Calculated properties

Formula; Space group; System; Functional; Result; measured
La2Pd5Ge2; P4/mmm; (102) surface; r2SCAN; surface energy σ 1.16 J/m²; -
O3 Pb1 Ti1(122) surface; Amm2, no. 38; -; r2SCAN+rVV10; surface energy σ 1.20 J/m²; -
O8 Si2 V3; Cmce, no. 64; -; HSE06 (on a learned potential's structures, which DFT didn't relax again where its forces were small, with any size correction from that potential's own relaxations, and in HSE06's lattice); HSE06 migration barrier of interstitial Cu along the lowest-energy path 1.30 eV; -
chalcopyrite AgGaTe₂; -; -; r2SCANh; calculated Eg 1.29 eV; band gap = 1.15 eV
Mg3 Te4 Zn1; Pmn2₁, no. 31; -; r2SCAN; volume per atom 32.5 Å³/atom; -
O11 Sn4 Sr4; P1, no. 1; hydrogen interstitial defect; the study of a defect (r2SCAN, against HSE06's band edges); formation energy of the defect with the Fermi level at mid-gap, under growth conditions that favour it 0.63 eV; -
As2 Ni1 Zr2; P6₃/mmc, no. 194; -; r2SCAN+rVV10; net spin moment 0.00 μB/atom; -
Cu2GaBSe4; I-4; face: (1 0 1); a search for surface states (r2SCAN); "calculated part of the energy gap Eg taken up by surface states 0.00 eV; calculated intrusion of filled surface bands into the bulk gap 0.00 eV; calculated energy depth to which empty surface states extend into the bandgap 0.00 eV"; -